1T-SnS2, +1.6% biaxial strain in the (0001) plane / PBE+D3(BJ) / strain normal to the (0001) plane: -1.556 %
InGa3O6 (space group R3), -1.2% uniaxial strain along [0001] / GFN1-xTB (tight binding) / volume: 11.0 Å³/atom
SrHfO3 (space group Amm2) / DFT-PBEsol (remark: doubtful) / mean electron effective mass: 0.45 m_e
alpha-BeCl2 (space group Ibam) / PBE+D3(BJ) / lattice constant a: 5.188 Å / lattice constant b: 9.802 Å / lattice constant c: 5.193 Å / density: 2.010 g/cm³ / mean distance to the nearest neighbour: 2.027 Å / shortest distance from Be to another atom: 2.027 Å; vs experiment: a = 5.285, b = 9.807, c = 5.227 Å (diffraction, on the paper's own axes), density 1.89 g/cm³ (α' (metastable, orthorhombic body-centred, SiS2 type), X-ray)
Al2 Ni1 Ru1 (space group P4/mmm) / DFT-PBE / density of states at the Fermi level: 0.344 states/eV per atom / mean Fermi velocity: 5.385 10⁵ m/s
Al4 Ga1 In1 N6 (space group P3m1) / SevenNet-0 (machine-learned potential) / elastic constant C44: 81.78 GPa
Ag14 Mn2 O9 (space group P3) / PBE+U / largest spin moment on one atom: 4.530 μB
W2Mo2S3Se5 (space group P3m1) / rSCAN / mean electron effective mass: 0.55 m_e
ordered Zr0.5Ti0.5N (space group P4/mmm), +0.5% uniaxial strain along [001] / PET-OMat-S (machine-learned potential) / energy relative to the unstrained cell: 0.387 meV/atom / uniaxial stress, positive in tension: 2.186 GPa
ordered Hf0.25Zr0.75O2 (space group P-4m2) / HSE06+D3(BJ)-ATM / computed smallest direct gap: 5.755 eV
Ge1 O4 Ti1 (space group Cmmm), on the lattice of SnGeO4 / MACE-MPA-0 (machine-learned potential) / shear modulus (Hill average): 91.73 GPa / Young's modulus (Hill average): 224.6 GPa
YIn4N5 (space group Immm), on the lattice of YSc4N5 / DFT-PBE / computed band gap: 0.58 eV
Ba2 O6 Sn1 Ta1 (space group P4/mmm) / rSCAN (remark: doubtful) / density of states within about 0.2 eV of the Fermi level: 0.100 states/eV per atom
ordered Mo0.5W0.5S2 (space group P-6m2), -1% biaxial strain in the (0001) plane / DFT (LDA) / volume: 16.7 Å³/atom
TiNI, sheet / PBE+U / computed smallest direct gap: 0.274 eV
N1 Si1 Ta1 Zr1 (space group R3m), on the lattice of ZrVSiN / DFT-r2SCAN / density of states within about 0.2 eV of the Fermi level: 0.434 states/eV per atom / mean Fermi velocity: 4.700 10⁵ m/s